Calculated properties

Task: estimate the rev-vdW-DF2 result for Bi2 I2 Mn1 P2 (space group R3̄m, #166) (biaxially strained by -1% in the (0001) plane).
Answer: computed band gap 0.0 eV

Experimentally, Mg1 N2 Si1 (Pna21) has a band gap of 5.6 eV (X-ray emission and absorption).
Q: What does GW (G0W0@PBE) give for Mg1 N2 Si1 (space group P3m1, #156)?
A: The computed band gap is 3.0 eV.

When unstrained CuAl0.5Ga0.5O2 (alloy, R-3m) is measured, the band gap is 2.84 eV (optical absorption).
Task: estimate the GW (G0W0@PBE) result for Al1 Cu2 Ga1 O4 (space group P3̄m1, #164) ((0001)-plane biaxial strain: +3%, cell clamped out of plane).
Answer: computed band gap 2.2 eV

Q: What does r2SCAN meta-GGA give for Cu3 Ir1 Ti4 (space group P4/mmm, #123)?
A: The computed band gap is 0.0 eV.

In the lab, C (Fd-3m) shows a band gap of 5.4 eV (diamond, 300 K).
Task: estimate the GW (G0W0@PBE) result for C (space group Fd3̄m, #227).
Answer: computed band gap 5.5 eV

Task: estimate the r2SCAN meta-GGA result for C1 W1 Zr1 (space group P3m1, #156) (using the TiWC cell parameters).
Answer: computed band gap 0.0 eV

Task: estimate the GW (G0W0@PBE) result for C1 Ca1 N2 (space group R3̄m, #166).
Answer: computed band gap 5.4 eV

In experiments on unstrained Si3N4 (amorphous), the band gap is 5.0 eV (approximate value).
Task: estimate the PBE0 result for willemite-II Si₃N₄ (space group I4̄3d, #220) (biaxially strained by -1.5% in the (001) plane).
Answer: computed band gap 6.2 eV

Task: estimate the rev-vdW-DF2 result for Au1 Bi2 Ni1 Sn6 (space group C2, #5) ((010)-plane biaxial strain: -2.25%, cell clamped out of plane).
Answer: computed band gap 0.0 eV

Q: What does r2SCAN meta-GGA give for O4 Si1 Sn1 (space group Pc, #7)?
A: The computed band gap is 3.3 eV.

Q: What does r2SCAN meta-GGA give for B2 N1 P1 (space group P4̄m2, #115)?
A: The computed band gap is 0.7 eV.

Task: estimate the PBE+D4 result for Al4 As7 Ga4 Sb1 (space group Pm, #6) (-3% axial strain along [001] at fixed cross-section).
Answer: computed band gap 0.6 eV

Q: What does DFT (PBEsol) give for Ge1 Si7 (space group R3, #146) (sheared by +3.38% between the [11̄00] and [0001] axes)?
A: The computed band gap is 0.0 eV.

Q: What does HSE06 hybrid DFT give for Cr2 Te3 (space group R3̄, #148) (+3.6% axial strain along [0001] at fixed cross-section)?
A: The computed band gap is 0.0 eV.

Task: estimate the GW (G0W0@PBEsol) result for Se3 Te1 W2 (space group P3m1, #156) (4 GPa).
Answer: computed band gap 1.0 eV

Q: What does HSE06@PBE give for a two-dimensional structure of Ag1 Bi1 Cl4?
A: The computed band gap is 3.1 eV.

Task: estimate the DFT-LDA result for Hf1 Se4 Zr1 (space group Cmmm, #65).
Answer: computed band gap 0.0 eV

Q: What does DFT (PBEsol) give for Co3 Fe4 Ni1 (space group P4/mmm, #123) (sheared by +3.38% between the [100] and [001] axes)?
A: The computed band gap is 0.0 eV.

Task: estimate the rVV10 result for C3 Ge1 Si4 (space group R3m, #160).
Answer: computed band gap 0.0 eV

Q: What does DFT (PBEsol) give for Cu2 Fe1 S1 Se2 (space group P3m1, #156) (uniaxially strained by +1% along [112̄0])?
A: The computed band gap is 0.0 eV.

Q: What does revPBE+D3(BJ) give for Mg5 O6 Zn1 (space group C2/m, #12) (biaxially strained by +1.5% in the (010) plane)?
A: The computed band gap is 3.3 eV.

As measured, unstrained Sn (Fd-3m) has a band gap of 0 eV (at an unstated temperature).
Q: What does r2SCAN+SOC give for gray tin (Sn) (biaxially strained by -1.5% in the (001) plane)?
A: The computed band gap is 0.0 eV.

Task: estimate the HSE06@PBE result for Hg1 Mg2 S2 Se1 (space group Imm2, #44).
Answer: computed band gap 2.2 eV

Task: estimate the HSE06 hybrid DFT result for Al1 Ga1 In1 N4 Sc1 (space group P1, #1) (P1 atomic arrangement with 56% mixed pairs).
Answer: computed band gap 2.9 eV